formula; symmetry; functional; result; experiment
yttrium iron boride Y₂Fe₁₄B; P4₂/mnm, #136; revPBE+D3; "spin moment per Y atom 0.22 μ_B; spin moment per Fe atom 2.70 μ_B; spin moment per B atom 0.15 μ_B"; ordered moment 2.25 μB (for Fe, 16k1 site, neutron diffraction)
hcp Y; P63/mmc; LDA; spin moment per Y atom 0.00 μ_B; -
YFe3; R-3m; r²SCAN0; "spin moment per Y atom 0.67 μ_B; spin moment per Fe atom 3.36 μ_B"; ordered moment 1.77 μB (polycrystal, for Fe, 2 K, mean over Fe sites)
C15 YFe₂; -; B3LYP; "spin moment per Y atom 0.28 μ_B; spin moment per Fe atom 3.05 μ_B"; ordered moment 1.77 μB (MgCu2 type, for Fe)